Within DFT (PBEsol), In3GaN4 in P-4m2, No. 115 is found to have a theoretical density of 6.782 g/cm^3, a mean nearest-neighbour distance of 2.088 angstrom, a unit-cell edge length a of 3.429 angstrom, a lattice parameter c of 9.791 angstrom and an average of the 4 shortest interatomic distances from the N site of 2.109 angstrom.

AlB2-type vanadium diboride in P6/mmm, No. 191 was studied in DFT (PBEsol), where its theoretical density equals 5.242 g/cm^3, its mean nearest-neighbour distance equals 1.907 angstrom, its unit-cell edge length a equals 2.981 angstrom, its lattice parameter c equals 2.987 angstrom and its average of the 12 shortest interatomic distances from the V site equals 2.279 angstrom. Measurements on it find a density of 5.1 g/cm³ (AlB2 type, X-ray density) and a = 2.998, c = 3.055 Å (C32 (AlB2 type)).

Within DFT (PBEsol), half-Heusler ScNiSb (under uniaxial strain of +2.4% in the [001] direction) is found to have a theoretical density of 6.720 g/cm^3, a mean nearest-neighbour distance of 2.626 angstrom, a min. Sb–1NN distance of 2.626 angstrom, a longest Sb bond length in the first coordination shell of 2.626 angstrom and a mean lateral strain ε_lat of -0.525 %.

copper (Cu) was studied in DFT (PBEsol), where its theoretical density equals 9.320 g/cm^3, its mean nearest-neighbour distance equals 2.520 angstrom, its unit-cell edge length a equals 3.564 angstrom and its average of the 12 shortest interatomic distances from the Cu site equals 2.520 angstrom. In experiments on it, the density is 8.96 g/cm³ (cubic, 298 K) and a = 3.615 Å (fcc).

Ag3Ga in P-3m1, No. 164 was studied in DFT (PBEsol), where its theoretical density equals 9.871 g/cm^3, its mean nearest-neighbour distance equals 2.801 angstrom, its unit-cell edge length a equals 2.897 angstrom, its lattice parameter c equals 9.103 angstrom and its average of the 12 shortest interatomic distances from the Ga site equals 2.837 angstrom.

LuBr2 in Fm-3m, No. 225 was studied in DFT (PBEsol), where its theoretical density equals 7.139 g/cm^3, its mean nearest-neighbour distance equals 2.935 angstrom, its unit-cell edge length a equals 6.779 angstrom and its average of the 4 shortest interatomic distances from the Br site equals 2.935 angstrom.

Within DFT (PBEsol), zinc-blende GaSb in F-43m (-3.6% biaxial strain in the (001) plane) is found to have a theoretical density of 5.814 g/cm^3, a mean nearest-neighbour distance of 2.612 angstrom, a min. Sb–1NN distance of 2.612 angstrom, a longest Sb bond length in the first coordination shell of 2.612 angstrom and a strain perpendicular to the (001) plane of 3.142 %. Measurements on unstrained GaSb (F-43m) find a density of 5.61 g/cm³ (300 K).

Within DFT (PBEsol), Al2SbP in P-4m2 is found to have a theoretical density of 3.494 g/cm^3, a mean nearest-neighbour distance of 2.473 angstrom, a mean P–neighbor distance (4 nearest neighbors) of 2.425 angstrom and a mean Sb–neighbor distance (4 nearest neighbors) of 2.617 angstrom.

Within DFT (PBEsol), RhNiAg2 in P4/mmm, No. 123 is found to have a theoretical density of 10.99 g/cm^3, a mean nearest-neighbour distance of 2.669 angstrom, a unit-cell edge length a of 2.690 angstrom, a lattice parameter c of 7.882 angstrom and an average of the 14 shortest interatomic distances from the Ag site of 2.872 angstrom.

Within DFT (PBEsol), niobium (Nb) ((001) plane strained biaxially by -0.75%) is found to have a theoretical density of 8.846 g/cm^3, a mean nearest-neighbour distance of 2.830 angstrom, a min. Nb–1NN distance of 2.830 angstrom, a longest Nb bond length in the first coordination shell of 2.830 angstrom and a strain perpendicular to the (001) plane of 0.886 %. Experimentally, unstrained Nb (bcc, Im-3m) has a density of 8.6 g/cm³ (293 K).

löllingite (iron diarsenide) was studied in r2SCAN meta-GGA, where its theoretical density equals 7.599 g/cm^3, its mean nearest-neighbour distance equals 2.359 angstrom, its unit-cell edge length a equals 5.251 angstrom, its b equals 5.964 angstrom, its lattice parameter c equals 2.870 angstrom and its average of the 6 shortest interatomic distances from the Fe site equals 2.360 angstrom. In the lab, FeAs2 (Pnnm) shows a density of 7.47 g/cm³ (loellingite, 298 K) and a = 5.301, b = 5.986, c = 2.882 Å (diffraction, on the paper's own axes).

Mo2Al3 in I4/mmm was studied in DFT (PBEsol), where its theoretical density equals 5.990 g/cm^3, its mean nearest-neighbour distance equals 2.638 angstrom, its unit-cell edge length a equals 3.309 angstrom, its lattice parameter c equals 13.82 angstrom and its average of the 14 shortest interatomic distances from the Mo site equals 2.882 angstrom.